Compound	Symmetry	System	Functional	Remark	Result	expt.
B-tantalum(V) oxide	No. 15	-	DFT-r2SCAN	-	volume 12 Å³/atom	Ta2O5 (Pmmm): volume 12.73 Å³/atom (diffraction)
LiBiSn2O6	R3	at 4 GPa	DFT-PBEsol	-	volume 12 Å³/atom	-
InAl$_4$P$_5$	No. 160	-	DFT-PBEsol	-	lowest zone-center optical phonon frequency (negative if imaginary) 52.04 cm^-1; ⟨ε$_∞$⟩ 8.751; directionally averaged long-wavelength refractive index 2.958	-
InGaSb$_2$	No. 156	+2% biaxial strain in the (0001) plane	rSCAN	-	volume 33 Å³/atom	-
Ge$_3$SO$_6$	No. 63	-	rev-vdW-DF2	-	electron effective mass m* 0.67 m₀	-
Zr$_4$CdGeC$_2$	No. 187	-	r2SCAN+rVV10	-	DOS within ~0.2 eV of E$_F$ 0.428 states/eV per atom	-
B20 manganese silicide	-	+0.5% biaxial strain in the (001) plane	DFT (LDA)	-	DOS within ~0.2 eV of E$_F$ 0.857 states/eV per atom; degree of spin polarisation around E$_F$ -23.03 %; largest local magnetic moment (spin contribution) 0.821 μB	unstrained MnSi (cubic B20, P213): ordered moment 0.4 μB (for Mn, 0 K)
TaPbSe$_2$	No. 187	at 4 GPa	revPBE	-	volume 24 Å³/atom	TaPbSe2 (P-6m2) at ambient pressure: volume 23.96 Å³/atom (diffraction)
Sn$_6$PbSi$_3$	No. 8	-	SevenNet-l3i5 (machine-learned potential)	-	volume 32 Å³/atom	-
Sc3AlN4	Cmmm	-	DFT-PBEsol	-	heat of formation -1.8 eV/atom	-
SnSi$_5$C$_6$	No. 8	-	DFT-PBE	-	lowest zone-center optical phonon frequency (negative if imaginary) 183.9 cm^-1	-
Ir3CuAl12	Pmm2	at 2.5 GPa	DFT-PBE	-	DOS within ~0.4 eV of E$_F$ 0.258 states/eV per atom	-
KNaNiF$_4$	No. 42	at 2.5 GPa	DFT-PBE	-	net spin moment 0.0 μ_B/atom	-
strontium metagermanate	No. 155	at 5 GPa	DFT-PBE	-	lattice constant a 5.693 angstrom; unit-cell edge length c 13.55 angstrom; theoretical density 5.454 g/cm³; mean nearest-neighbor separation 2.032 angstrom; shortest O nearest-neighbour distance 1.944 angstrom; longest O bond length in the first coordination shell 2.005 angstrom	SrGeO3 (triclinic, P-1) at ambient pressure: density 4.47 g/cm³ (direct density measurement)
BaCdW2O8	I-4	-	PET-MAD-S 1.6 (machine-learned potential)	-	lowest zone-center optical phonon frequency (negative if imaginary) 55.09 cm^-1	-
Sc$_4$Ga$_3$N$_7$	No. 8	-	DFT-PBEsol	doubtful	electron effective mass m* 0.49 m₀	-
PbSc$_2$HfO$_6$	No. 123	-	DFT-PBEsol	doubtful	harmonic mean of the directional hole effective masses 1.117 m₀	-
h-boron nitride	-	+0.75% biaxial strain in the (0001) plane	DFT (LDA)	-	volume 9 Å³/atom	unstrained BN (P63/mmc): volume 9.04 Å³/atom (diffraction)
SnGe$_2$Sb$_2$Se$_6$	No. 160	-	r2SCAN+rVV10	-	heat of formation -0.2 eV/atom	-
HgZnOS	No. 156	-	DFT-PBEsol	-	heat of formation -0.5 eV/atom	-
HfZrTi$_2$O$_8$	No. 21	+3% uniaxial strain along [010], other dimensions held	mBJ	doubtful	electron effective mass m* 1.21 m₀	-
CuSiP$_2$	No. 122	-	PET-OMat-S (machine-learned potential)	-	heat of formation -0.1 eV/atom	-
CsMnF3	Pm-3m	on the lattice of RbMnF3	PET-OMat-S (machine-learned potential)	-	G$_H$ 34.14 GPa; Hill-averaged Young's modulus 89.17 GPa; Voigt-Reuss-Hill Poisson ratio ν$_{VRH}$ 0.306; longitudinal sound speed in the polycrystalline material 4.906 km s⁻¹; aggregate shear-wave velocity V$_S$ 2.595 km s⁻¹; Debye characteristic temperature from elastic data 342.4 K	-
MgHgSeTe	No. 156	-	DFT-PBE	-	theoretical density 5.612 g/cm³; mean nearest-neighbor separation 2.719 angstrom; lattice constant a 4.491 angstrom; unit-cell edge length c 7.310 angstrom; average distance from the Mg site to its 4 nearest neighbors 2.713 angstrom	-
Hf$_2$Zr$_3$Ti$_3$N$_8$	No. 10	-1.5% biaxial strain in the (001) plane	vdW-DF-cx	-	volume 11 Å³/atom	-
GaAlSb$_2$	No. 160	-4.5% uniaxial strain along [11-20], other dimensions held	DFT-PBE	doubtful	harmonic mean of the directional hole effective masses 0.107 m₀	-
InGaAs$_2$	No. 115	on the lattice of InGaP2	PBE+D3(BJ)	-	harmonic mean of the directional hole effective masses 0.089 m₀	-
HfZrTi$_2$Si$_8$	No. 38	-	DFT-r2SCAN	-	longest Ti bond length in the first coordination shell 2.784 angstrom	-
TiS2	P42/nmc	at 8 GPa	DFT-PBEsol	-	lattice constant a 4.094 angstrom; unit-cell edge length c 5.868 angstrom; theoretical density 3.783 g/cm³; mean nearest-neighbor separation 2.366 angstrom; average distance from the S site to its 2 nearest neighbors 2.366 angstrom	TiS2 (C6, P-3m1) at ambient pressure: density 3.27 g/cm³
B32 sodium thallide	-	-	PBE+D3(BJ)	-	heat of formation -0.1 eV/atom	formation enthalpy -9 kcal/mol (298 K)
Na$_2$Ni$_2$Ge$_2$O$_7$	No. 40	-	DFT-r2SCAN	-	net spin moment 0.3 μ_B/atom	-
Ga$_2$AlPAs$_2$	No. 5	-	DFT-r2SCAN	-	calculated band gap 1.8 eV	-